Calculated properties

As measured, LiGeNbO5 (Pnma) has an electronic permittivity of 4.4 (single crystal, along c, polarized IR reflectance).
Task: estimate the r²SCAN shifted to the HSE06 gap result for LiGeNbO$_{5}$ in No. 62.
Answer: long-wavelength refractive index 1.91, high-frequency dielectric constant ε$_{∞}$ 3.64, refractive index at 589 nm 1.94, Δn(λ → ∞) 0.068, birefringence at 589 nm 0.073 and constringence 34

Task: estimate the r²SCAN result for ScMgPdSn in F-43m.
Answer: position of the reflectivity dip 520 nm and reflectivity at the dip 33 %

Task: estimate the r²SCAN result for Ag2ZnIn in P4/mmm.
Answer: intraband plasma frequency 7.43 eV, square root of the mean-square Fermi velocity 13.6 ×10⁵ m/s, ρλ 12.8 ×10⁻¹⁶ Ω m², smallest principal plasma frequency 6.24 eV, ω$_{p}$,max 7.95 eV and ρλ product along the best axis 11.5 ×10⁻¹⁶ Ω m²

Task: estimate the r²SCAN result for Mg$_{10}$Ag$_{3}$Au$_{3}$ in No. 189.
Answer: mean atomic volume 19 A^3/atom

Q: What does r²SCAN give for Pd$_{4}$Au$_{3}$Ga in No. 139?
A: The Pd 4d PDOS at E$_{F}$ (states/eV/Pd atom) is 0.12, the Au 5d PDOS at E$_{F}$ (states/eV/Au atom) is 0.062, the Ga 4s PDOS at E$_{F}$ (states/eV/Ga atom) is 0.072 and the Ga 4p PDOS at E$_{F}$ (states/eV/Ga atom) is 0.19.

Q: What does r²SCAN give for BaSrPd$_{2}$Tl$_{4}$ in No. 38?
A: The bare conduction-electron plasma energy E$_{p}$ is 4.01 eV, the unscreened plasma energy (minimum over polarisation directions) is 3.78 eV, the lowest plasmon frequency is 10.26 eV, the quasi-static Q$_{LSPR}$ (−ε$_{1}$/ε$_{2}$) at 633 nm is 0.09, the solar absorptance of an opaque sample is 39 % and the luminous transmittance of a 10 nm thick film is 27 %.

Experimentally, MgSnN2 (alloy, Fm-3m) has a band gap of 2.3 eV.
Task: estimate the HSE06 result for MgSnN2 in Pna21.
Answer: calculated band-gap energy 2.3 eV

Task: estimate the r²SCAN result for BaLaBiO$_{4}$ in No. 74.
Answer: K/μ 3.85, compressional wave velocity 4.42 km s⁻¹, transverse wave speed c$_{T}$ 1.94 km s⁻¹, mean acoustic wave velocity 2.19 km s⁻¹, Debye temperature 241 K and minimum phonon thermal conductivity 0.63 W m-1 K-1

Task: estimate the r²SCAN+rVV10 result for Cs$_{3}$KNa$_{2}$As$_{2}$ in No. 156.
Answer: hole eff. mass (ab plane) 4.0 m₀ and c-axis hole effective mass 4.3 m₀

Q: What does HSE06 give for C$_{26}$H$_{32}$B$_{2}$N$_{2}$P$_{2}$ in No. 2?
A: The calculated band-gap energy is 4.9 eV.

Task: estimate the r²SCAN+U result for Cs$_{4}$NpO$_{5}$ in No. 79.
Answer: average Bader charge of Cs 0.83 e, average Bader charge of Np 2.69 e and average Bader charge of O -1.20 e

Task: estimate the r²SCAN result for Cu$_{3}$Si in No. 47.
Answer: elastic modulus c$_{44}$ 68.8 GPa, elastic modulus c$_{55}$ 14.3 GPa and elastic modulus c$_{66}$ 30.4 GPa

Q: What does r²SCAN+rVV10 give for SnTe$_{2}$ in No. 166?
A: The minimum Sn–Te interatomic distance is 2.97 Å.

Q: What does r²SCAN give for BaMgSn6 in P4/mmm?
A: The ΔH$_{f}$ is -0.2 eV/atom.

Q: What does r²SCAN+rVV10 give for C$_{16}$H$_{9}$NO$_{6}$ in No. 7?
A: The C 2p electron count per atom (filled states) is 2.6, the carbon 2p band centre (filled states only, valence band top at zero) is -5.21 eV, the H 1s electron count per atom (filled states) is 0.7, the hydrogen 1s band centre (filled states only, valence band top at zero) is -6.15 eV, the O 2p electron count per atom (filled states) is 4.4 and the oxygen 2p band centre (filled states only, valence band top at zero) is -4.32 eV.

Task: estimate the r²SCAN result for Y$_{3}$SnS$_{2}$ in No. 164.
Answer: optical absorption per unit volume of a small spherical particle in water between 400 and 700 nm 32 μm²/μm³ and optical absorption per unit volume of a small spherical particle in water between 700 and 1350 nm 8.2 μm²/μm³

Task: estimate the r²SCAN result for Zr$_{2}$Zn$_{16}$In in No. 160.
Answer: elastic modulus c$_{11}$ 191 GPa, elastic modulus c$_{12}$ 61.1 GPa, elastic modulus c$_{13}$ 60.8 GPa, elastic modulus c$_{33}$ 206 GPa, elastic modulus c$_{44}$ 62.9 GPa and elastic modulus c$_{14}$ -1.3 GPa

Q: What does r²SCAN give for La$_{2}$AuAl in No. 123?
A: The interband part of Im ε(ω) at a photon energy of 0.5 eV is 29, the interband part of Im ε(ω) at a photon energy of 0.75 eV is 33, the interband part of Im ε(ω) at a photon energy of 1 eV is 32, the interband part of Im ε(ω) at a photon energy of 1.25 eV is 37, the interband part of Im ε(ω) at a photon energy of 1.5 eV is 35 and the interband part of Im ε(ω) at a photon energy of 2 eV is 22.

Q: What does r²SCAN give for Hf$_{3}$Ni$_{2}$Pd$_{2}$As$_{4}$ in No. 6?
A: The resistivity × MFP, worst axis is 242 ×10⁻¹⁶ Ω m².

Task: estimate the r²SCAN result for NbRhAl$_{2}$ in No. 123.
Answer: elastic modulus c$_{11}$ 319 GPa, elastic modulus c$_{12}$ 94.9 GPa, elastic modulus c$_{13}$ 135 GPa, elastic modulus c$_{33}$ 237 GPa, elastic modulus c$_{44}$ 130 GPa and elastic modulus c$_{66}$ 66.8 GPa

Task: estimate the r²SCAN result for Nd$_{2}$OSeF$_{2}$ in No. 176 (remark: 4f levels left out).
Answer: E_above_hull 0.0 meV atom⁻¹ and density ρ 6.52 g/cm³

Task: estimate the r²SCAN result for Ca$_{3}$Ag$_{8}$Ga$_{3}$ in No. 71.
Answer: interband part of Im ε(ω) at a photon energy of 3 eV 4.0 and interband part of Im ε(ω) at a photon energy of 5 eV 3.7

Q: What does r²SCAN give for Zn13Al2 in R-3m?
A: The calculated band-gap energy is 0.0 eV.

Task: estimate the r²SCAN result for CsCm(SeO$_{4}$)$_{2}$ in No. 147.
Answer: E_above_hull 0.0 meV atom⁻¹, E$_{coh}$ 4.31 eV/atom, density ρ 4.64 g/cm³, total magnetization 0.00 μB per formula unit and formation energy with SOC -1.615 eV/atom

Q: What does r²SCAN give for MgZr$_{6}$Zn in No. 123?
A: The G is 44.6 GPa, the Young modulus is 114 GPa, the Poisson's ratio ν is 0.28, the density ρ is 6.16 g/cm³, the bulk modulus −V(∂P/∂V) is 87.4 GPa and the universal anisotropic index is 0.33.

Q: What does r²SCAN+U shifted to the HSE06 gap give for CrPu(BO3)2 in R-3?
A: The long-wavelength refractive index is 1.90, the high-frequency dielectric constant ε$_{∞}$ is 3.61, the refractive index at 589 nm is 1.94, the Δn(λ → ∞) is 0.047, the birefringence at 589 nm is 0.048 and the constringence is 29.

Task: estimate the r²SCAN result for NbBO$_{4}$ in No. 82.
Answer: electric field gradient (EFG) V$_{zz}$ at niobium nuclei -0.64 ×10²¹ V/m², niobium electric field gradient (EFG) asymmetry parameter 0.00, Nb quadrupolar coupling magnitude 4.95 MHz, frequency of the uppermost Nb NQR line 0.825 MHz, electric field gradient (EFG) V$_{zz}$ at boron nuclei -0.007 ×10²¹ V/m² and boron electric field gradient (EFG) asymmetry parameter 0.00

Task: estimate the r²SCAN result for Ti$_{4}$SiB in No. 124.
Answer: average interband ε₂ between 800 and 2500 nm 31

Task: estimate the r²SCAN result for RbVO(P$_{2}$O$_{7}$) in No. 14.
Answer: electric field gradient (EFG) V$_{zz}$ at rubidium nuclei 3.35 ×10²¹ V/m², rubidium electric field gradient (EFG) asymmetry parameter 0.69, Rb quadrupolar coupling magnitude 10.8 MHz, frequency of the uppermost Rb NQR line 5.82 MHz, electric field gradient (EFG) V$_{zz}$ at vanadium nuclei -3.38 ×10²¹ V/m² and vanadium electric field gradient (EFG) asymmetry parameter 0.47

Task: estimate the r²SCAN result for Ca$_{2}$RhGa$_{2}$ in No. 12.
Answer: hyperbolic bandwidth 0.00 eV and average interband ε₂ between 800 and 2500 nm 34

Q: What does r²SCAN+rVV10 shifted to the HSE06 gap give for C5H12N8O8 in I-4?
A: The long-wavelength refractive index is 1.73, the high-frequency dielectric constant ε$_{∞}$ is 2.98, the refractive index at 589 nm is 1.76, the Δn(λ → ∞) is 0.277, the birefringence at 589 nm is 0.304 and the constringence is 32.

Q: What does r²SCAN shifted to the HSE06 gap give for PbZrO$_{4}$ in No. 109?
A: The n$_{o}$(589 nm) is 2.27 and the refractive index n in the crystallographic c direction at λ = 589 nm is 2.39.